Crystal & Symmetry & lab value & Theory & Remark & Result \\
\hline
monoclinic KCr$_{2}$Si$_{2}$O$_{8}$ & Cm & - & r²SCAN & the magnetic order is undecided & net magnetic moment μ 0.4 μB per atom \\
monoclinic ZrS$_{3}$ & P2$_{1}$/m & formation enthalpy -619.8 kJ/mol (powder, assessed value from Chemical Thermodynamics of Zirconium) & HSEsol & - & formation energy per atom -1.4 eV atom⁻¹ \\
rhombohedral CaIn$_{2}$N$_{2}$ & R$\bar{3}$m & - & r²SCAN & - & net magnetic moment μ 0.0 μB per atom \\
Tl2HgSnS4 & I-42m & - & r²SCAN & - & formation energy per atom -0.4 eV atom⁻¹ \\
rhombohedral CsFe(CO$_{3}$)$_{2}$ & R$\bar{3}$c & - & r²SCAN & - & net magnetic moment μ 0.0 μB per atom \\
rhombohedral CeIr$_{3}$ & R$\bar{3}$m & - & GGA-PBE & - & formation energy per atom -0.6 eV atom⁻¹ \\
monoclinic Cu$_{2}$MnTe$_{2}$ & C2/m & - & r²SCAN+rVV10 & - & calculated bandgap energy 0.4 eV \\
Li2MgCo3O8 & C2/m & - & r²SCAN+U & - & density ρ 4.27 g/cm³; E$_{compound}$ − E$_{competing}$ phases 94 meV per atom \\
BeB3O5F & Pc & - & r²SCAN & - & formation energy per atom -2.7 eV atom⁻¹ \\
monoclinic Tl$_{5}$Lu$_{3}$Y$_{2}$O$_{10}$ & C2/m & - & HSE06+D3 & - & formation energy per atom -2.5 eV atom⁻¹ \\
phase III KNO$_{3}$ & - & - & r²SCAN+rVV10 & - & net magnetic moment μ 0.0 μB per atom \\
CeHf3N5 & Cmcm & - & GGA-PBE & - & net magnetic moment μ 0.0 μB per atom \\
rhombohedral CsFe(CN)$_{3}$ & R3m & - & GGA-PBEsol & - & net magnetic moment μ 0.0 μB per atom \\
orthorhombic TaVC & Pca2$_{1}$ & - & r²SCAN & - & net magnetic moment μ 0.0 μB per atom \\
monoclinic Na$_{2}$MnTcO$_{4}$ & P2/m & - & r²SCAN+U & - & calculated bandgap energy 0.3 eV \\
Li2Hg3S4 & C2/m & - & r²SCAN+rVV10 & - & formation energy per atom -0.6 eV atom⁻¹ \\
orthorhombic LiRuB & Fddd & - & r²SCAN & - & cell volume per atom 12 A^3/atom \\
trigonal Na$_{2}$TiF$_{6}$ & P$\bar{3}$1c & - & r²SCAN & - & net magnetic moment μ 0.0 μB per atom \\
tetragonal Sr$_{2}$ZnO$_{2}$Br$_{2}$ & I4/mmm & - & r²SCAN+rVV10 & - & shear modulus 32 GPa; modulus of elasticity in tension 80 GPa \\
tetragonal Sr$_{2}$GaOsO$_{6}$ & P4/mmm & - & HSE & - & cell volume per atom 12 A^3/atom \\
chalcopyrite AgAlS2 & I-42d & band gap 3.19 eV (single crystal, 300 K, thermoreflectance), density 3.94 g/cm³ (chalcopyrite) & HSEsol & - & calculated smallest valence-to-conduction band separation at the same k-point 3.08 eV; density ρ 3.99 g/cm³; E$_{compound}$ − E$_{competing}$ phases -70 meV per atom \\
trigonal NaNiInF$_{6}$ & P312 & - & r²SCAN+U & the magnetic order is undecided & max. atomic moment 1.75 μ_B; saturation magnetization 0.19 T; min(E$_{non}$-FM) − E$_{FM}$ 0.0 meV per magnetic atom \\
RbNa3Pt2C4 & Pm & - & r²SCAN+rVV10 & - & net magnetic moment μ 0.0 μB per atom \\
cubic Tl$_{3}$TaS$_{4}$ & I$\bar{4}$3m & optical gap 2.6 eV (optical transmittance edge) & vdW-DF-cx & - & calculated bandgap energy 2.5 eV \\
trigonal K$_{4}$Li$_{2}$Pr$_{4}$Bi$_{5}$ & P$\bar{3}$m1 & - & r²SCAN & - & cell volume per atom 41 A^3/atom \\
CaMgCu & Pnma & - & GGA-PBE & - & net magnetic moment μ 0.0 μB per atom \\
orthorhombic Rb$_{3}$Mn$_{2}$Pd$_{2}$F$_{12}$ & Cmmm & - & r²SCAN+U & - & net magnetic moment μ 0.0 μB per atom \\
monoclinic CuMnF$_{5}$ & C2/c & - & r²SCAN & - & max. atomic moment 3.15 μ_B; saturation magnetization 0.40 T; abs((N_↑ − N_↓)/(N_↑ + N_↓)) at E$_{F}$ 100 %; min(E$_{non}$-FM) − E$_{FM}$ -70 meV per magnetic atom \\
tetragonal Sc$_{2}$Co & I4/mcm & - & GGA-PBE & - & calculated bandgap energy 0.0 eV \\
hexagonal RhTl & P6$_{3}$/mmc & - & r²SCAN & - & calculated bandgap energy 0.0 eV \\
monoclinic Cs$_{4}$Cd$_{2}$TeSe$_{3}$ & Cm & - & r²SCAN+rVV10 & - & formation energy per atom -1.2 eV atom⁻¹ \\
triclinic FeCrVO$_{7}$ & P$\bar{1}$ & - & r²SCAN+U & - & density ρ 3.27 g/cm³ \\